Computed values

We ran GGA-PBEsol on RuCo$_3$CuAl$_3$ (space group P4mm) and found that its volume is 12.1 Å³/atom.
When CrRhF$_6$ (space group P$\bar{3}$1c) is calculated with GGA-PBEsol, the volume is 11.2 Å³/atom.
When AuTePSe (space group R3m) is calculated with GGA-PBEsol, the volume is 26.4 Å³/atom.
When C$_6$H$_{10}$N$_2$O$_4$ (space group Ibam) (at 1.5 GPa) is calculated with HSE06+D3(BJ), the volume is 7.6 Å³/atom. In experiments on C6H10N2O4 (Ibam) at ambient pressure, the volume is 8.17 Å³/atom (293 K, diffraction).